Computed values

Formula & Symmetry & System & observed & Theory & Result \\
\hline
half-Heusler HfCoSb & - & - & Young's modulus = 192 GPa (half-Heusler, polycrystal, spark plasma sintered, PEM) & DFT (r2SCAN) & modulus of rigidity (G) 92 GPa; Young modulus 229 GPa \\
monoclinic LiCaMgSiN$_{3}$ & C2/m & - & - & an estimate of Ce³⁺'s light (PBEsol ΔSCF and a learned potential's force constants) & predicted Stokes shift ΔS of the Ce³⁺ activator 0.26 eV; estimated bandwidth of each component of the Ce³⁺ emission doublet at 300 K 218 meV \\
orthorhombic CsPd$_{4}$S$_{2}$ & Cmmm & - & - & DFT (r2SCAN) & formation energy from the elements -0.5 eV per atom \\
Tl3Lu2AlCl18(001) & P2_12_12, orthorhombic & - & - & DFT (r2SCAN) & VBM depth below vacuum (semi-local functional) 8.67 eV; χ (semilocal DFT) 6.94 eV \\
rhombohedral Ti$_{3}$ON & R3c & - & - & r²SCAN+rVV10 & mass density 5.22 g/cc; energy relative to competing phases 47 meV/atom; E$_{coh}$ 6.49 eV per atom; electronic DOS g(E$_{F}$) 0.58 per eV per atom \\
triclinic Er$_{6}$NiI$_{10}$ & P-1 & - & - & the study of doping limits (r²SCAN+rVV10, against HSE06's band edges) & E$_{C}$ − E$_{F}$ at the n-type doping limit -0.72 eV; p-type doping limit relative to the valence band maximum -0.43 eV \\
AgAu2Sc2InO6 & C2/m & (40-1) surface & - & DFT (r2SCAN) & surface energy per unit area 0.9 J/m^2 \\
orthorhombic BeIr$_{2}$O$_{4}$ & Pnma & - & - & hybrid DFT (HSE06) & magnetization M 0.0 μB per atom \\